Simulation summary

HSE06 predicts that monoclinic Ag2HgSiTeSe3 (Cm, No. 8) has a bulk modulus calculated with the HSE06 hybrid functional of 45 GPa, a G_HSE06 of 16 GPa and an elastic modulus E at the HSE06 level of 42 GPa.

HSE06 predicts that orthorhombic Cd2SnGeN4 (Pmn21, No. 31) has a bulk modulus calculated with the HSE06 hybrid functional of 148 GPa, a G_HSE06 of 64 GPa and an elastic modulus E at the HSE06 level of 168 GPa.

HSE06 predicts that monoclinic Zr5O2N5 (C2/m, No. 12) has a bulk modulus calculated with the HSE06 hybrid functional of 246 GPa, a G_HSE06 of 133 GPa and an elastic modulus E at the HSE06 level of 339 GPa.

Measurements on BaMoO4 (I41/a) find a bulk modulus of 56 GPa (scheelite, high-pressure synchrotron powder X-ray diffraction). HSE06 predicts that scheelite-type BaMoO4 has a bulk modulus calculated with the HSE06 hybrid functional of 59 GPa, a G_HSE06 of 25 GPa and an elastic modulus E at the HSE06 level of 66 GPa.

HSE06 predicts that BiZrO4 (P-1) has a bulk modulus calculated with the HSE06 hybrid functional of 135 GPa, a G_HSE06 of 57 GPa and an elastic modulus E at the HSE06 level of 150 GPa.

HSE06 predicts that tetragonal Ga2SiS (I-42d, No. 122) has a bulk modulus calculated with the HSE06 hybrid functional of 68 GPa, a G_HSE06 of 40 GPa and an elastic modulus E at the HSE06 level of 100 GPa.

As measured, AgGaTe2 (I-42d) has a bulk modulus of 41.2 GPa (by x-ray diffraction under pressure, on a powder). HSE06 gives tetragonal AgGaTe2 (I-42d, No. 122) a bulk modulus calculated with the HSE06 hybrid functional of 45 GPa, a G_HSE06 of 18 GPa and an elastic modulus E at the HSE06 level of 49 GPa.

HSE06+D3 gives ikunolite (Bi4S3) (remark: relaxed again to a c axis 11% shorter than its try's) a bulk modulus calculated with the HSE06 hybrid functional of 48 GPa, a G_HSE06 of 23 GPa and an elastic modulus E at the HSE06 level of 60 GPa.

When KTaO3 (Pm-3m) is measured, the bulk modulus is 235 GPa (cubic perovskite, adiabatic), the shear modulus is 124 GPa and the Young's modulus is 316 GPa. HSE06 gives perovskite KTaO3 a bulk modulus calculated with the HSE06 hybrid functional of 212 GPa, a G_HSE06 of 137 GPa and an elastic modulus E at the HSE06 level of 338 GPa.